Calculated properties

rhombohedral Al2SnI6 (R3), in the unit cell of Ga2SnI6 / HSE06+D3 / calculated electronic band gap: 2.76 eV
monoclinic Cs4Li3AgTi2Te8 (C2) / optB88-vdW / calculated electronic band gap: 1.37 eV
Ga2Se2Te (I41md), +0.75% biaxial strain in the (001) plane / PBEsol+D3 (remark: doubtful: the result may owe much to the strain of another method's geometry) / calculated electronic band gap: 1.65 eV
orthorhombic Rb2Ag2ZrSe4 (C222), 1 GPa / LAK / calculated electronic band gap: 2.38 eV
tetragonal NdPd2Sn2 (I4/mmm), in the unit cell of NdPd2Ge2 / HSE06 (remark: doubtful: the cell isn't fully relaxed) / calculated electronic band gap: 0.00 eV
Y2C electride (R-3m), +1.5% biaxial strain in the (10-10) plane / HSE06 / calculated electronic band gap: 0.00 eV; vs measured: unstrained Y2C (R-3m): band gap 0 eV (metallic, no gap)
tetragonal Cu2HgTiS4 (I-42m), +1.5% [100] uniaxial strain / r²SCAN / calculated electronic band gap: 0.45 eV
rhombohedral Hg3ZnSe2Te2 (R3m) / MN12-SX / calculated electronic band gap: 0.00 eV
rhombohedral In3Te4 (R-3m), +0.8% [1-100] uniaxial strain / HSE06+D3(BJ) / calculated electronic band gap: 0.00 eV
Ir2NiCuAl2 (P4mm), -3.6% uniaxial strain along [110] / r²SCAN / calculated electronic band gap: 0.00 eV
trigonal In5GaP6 (P3m1) / LDA / calculated electronic band gap: 0.30 eV
orthorhombic ordered Ge0.5Si3.5C (Imm2), under +1.5% shear between [010] and [001] / HSE12s / calculated electronic band gap: 0.00 eV
monoclinic Te2SeSO8 (Cm) / evGW0@r2SCAN / calculated electronic band gap: 4.78 eV
monoclinic AlGaO3 (C2/c), (001) in-plane biaxial strain of +0.8% / PBEsol / calculated electronic band gap: 2.88 eV; vs measured: AlGaO3 (alloy, R-3c): band gap 6.45 eV (film, XPS energy-loss onset)
hexagonal ordered GaTe0.25Se0.75 (P63mc), +1.5% [1-100] uniaxial strain / optB88-vdW / calculated electronic band gap: 0.27 eV
monoclinic Hg2Ge2SeO (P21/m) / PBEsol / calculated electronic band gap: 0.15 eV